Formula; Space group; Case; Theory; Remark; Result; expt.
SnSiO4; I41/amd; -; DFT-r2SCAN; -; heat of formation -2.3 eV/atom; -
Bi17W3O33; P1; -; derived from Berry phases for the Born charges (r2SCAN+U); -; max. principal BEC of W 9.16 e; -
monoclinic cesium silver gallium sulfide (Cs₃Ag₂GaS₄); P2₁/c; -; r2SCAN+rVV10; -; "crystallographic density D_x 4.15 g/cc; decomposition energy (negative if stable) 36 meV/atom; cohesive energy (E_coh) 3.38 eV/atom"; -
cubic CaMg₂ intermetallic; Fd3̄m; -; DFT-PBEsol; -; K_0 31 GPa; CaMg2 (P63/mmc): bulk modulus = 31.5 GPa (single crystal, Hill average of measured single-crystal elastic constants)
chalcopyrite silver indium telluride; -; -; DFT-HSE06; -; computed electronic band gap 0.9 eV; band gap = 0.97 eV (chalcopyrite, 300 K)
Gd2Fe3Ni7; C2/m; -; phonons alone in PBEsol, with the spins held in order, at 300 K; -; "electron mean free path due to electron-phonon scattering at room temperature 12.7 nm; phonon-limited electrical resistivity at room temperature 19.40 μΩ-cm"; -
tetragonal zinc beryllium telluride (ZnBeTe₂); I4̄2d; (110) surface plane; r2SCAN+rVV10; -; surface energy σ 0.5 J/m2; -
rhombohedral lanthanum copper oxide (LaCuO₃); R3̄c; -; DFT-r2SCAN; -; "maximum magnetic moment on an individual atom 0.71 μB; magnetization 0.00 T; min(E_non-FM) − E_FM -89.8 meV per magnetic atom"; -
tetragonal bismuth indium sulfide (BiIn₂S₄); P4/nnc; wavelength: 355, thickness: 2000, diameter: 80, bias: 5, gap: HSE06, bands: semilocal; a photodiode's simulation (drift-diffusion, with HSE06's gap and AMSET on r2SCAN's bands); -; "photodetector bandwidth 0.36 GHz; QE at 355 nm 100 %; bandwidth-efficiency product 0.36 GHz; J_sat 34.2 A/cm²"; -
orthorhombic lanthanum titanium nitride (LaTiN₂); Pnma; double counting: following, bands: r2scan, kelvin: 600, wavelength: 5000; r2SCAN+DMFT at 600 K with no U on the anions; -; "paramagnetic gap from the DMFT optics calculation 0.0 eV; 5000 nm optical reflectivity within DMFT 86 %; absorption coefficient at a wavelength of 5000 nm from dynamical mean-field theory 25.3 per μm; DMFT optical conductivity integrated up to 0.5 eV, normalized to the band-structure value 98 %; fraction of incident solar energy absorbed by the flat metal surface in DMFT 61 %; visible light transmittance of a 10 nm metal film (DMFT) 52 %"; -
orthorhombic copper disulfide (CuS₂); Pnnm; -; vdW-DF3-opt2; -; volume 16 Å³ per atom; CuS2 (P21): volume = 15.50 Å³/atom (293 K, diffraction)
NaTlSe; F-43m; -; r2SCAN+rVV10; -; magnetic moment 0.0 μB per atom; -
orthorhombic lanthanum niobium oxide (La₂Nb₃O₉); Imma; wavelength: 633, thickness: 10; DFT-PBEsol; -; "a* 29; b* value 28; CIELAB chroma C*_ab 41; planar-surface α_s 58 %; visible light transmittance of a film 10 nm thick 86 %; width of the spectral range with hyperbolic behavior 0.00 eV"; -
orthorhombic zinc gold indium telluride (Zn₂AuInTe₄); Pmn2₁; -; DFT-r2SCAN; -; "r2SCAN phonon thermal conductivity in the a direction at room temperature from Boltzmann transport theory 1.01 W m⁻¹ K⁻¹; b-axis κ_l at room temperature obtained by solving the BTE with the r²SCAN functional 0.62 W m⁻¹ K⁻¹; c-axis κ_lat at room temperature from first-principles Boltzmann transport (r²SCAN) 0.94 W m⁻¹ K⁻¹; phonon mean free path at 50% cumulative lattice thermal conductivity at room temperature (BTE, r2SCAN) 41.7 nm; average LTC at room temperature excluding isotope scattering, from r2SCAN Boltzmann transport calculations 0.86 W m⁻¹ K⁻¹; 4-phonon to total scattering rate ratio for heat-carrying modes (phonon BTE, r2SCAN, 300 K) 25.9 %"; -
triclinic cesium thallium indium antimonide (Cs₂TlInSb₂); P1̄; -; DFT-HSE06; -; computed electronic band gap 1.0 eV; -
rhombohedral H12 Ir1 Na1 Ru1 Y2; R3m; -; Meep, on r2SCAN with the gap of HSE06; -; "wire-grid polarisation extinction ratio for 193 nm light 33.9 dB; wire-grid polarizer transmittance at 193 nm 11 %"; -
tetragonal Cu2 Ge2 Rb1 S6 Tl1; P4cc; -; DFT-HSE06; -; computed electronic band gap 2.8 eV; -
trigonal Al9 Au1 Hf1 Pt8 Ta8 (21̄1̄1) surface; P31m; -; DFT-r2SCAN; may be polar; surface energy σ 2.1 J/m2; -
rhombohedral Ge1 Te3 Tl3; R3̄; temperature: 300; r2SCAN+rVV10; -; c-axis κ_lat at room temperature from first-principles Boltzmann transport (r²SCAN) 0.21 W m⁻¹ K⁻¹; -
hexagonal lithium iridium silicide (Li₂IrSi₃); P6₃/mmc; -; r2SCAN+rVV10; -; K_0 125 GPa; -
orthorhombic lithium zinc indium nitride (LiZnInN₂); I2₁2₁2₁; -; DFT-HSE06; -; volume 12 Å³ per atom; -
rhombohedral tantalum diselenide (TaSe₂); R3̄m; -; rev-vdW-DF2; -; volume 22 Å³ per atom; TaSe2 (P63/mmc): volume = 21.67 Å³/atom (diffraction)
hexagonal barium polonide (BaPo); P6₃/mmc; temperature: 900, bands: hse06, carriers: electrons, doping: 19; AMSET without the carriers' screening of phonons (r2SCAN's bands fitted to HSE06's, with spin-orbit coupling); -; "AMSET electron drift mobility at T = 900 K 9 cm² V⁻¹ s⁻¹; AMSET electron mobility along the second-best axis at 900 K 10 cm² V⁻¹ s⁻¹; ratio of POP to total scattering rate for electrons in the pristine crystal at T = 900 K 97 %; 1/τ_POP (electrons, pure crystal, 900 K) 406.9 per ps; μ_e (n = 10¹⁹ cm⁻³, 900 K, AMSET) 9 cm² V⁻¹ s⁻¹; electrical conductivity σ calculated with AMSET for 10¹⁹ cm⁻³ electron doping at 900 K 14 S/cm"; -
cubic strontium gold phosphide (Sr₂AuP); Fm3̄m; -; r2SCAN+rVV10; -; "shear modulus of elasticity 31 GPa; Young's modulus E 78 GPa"; -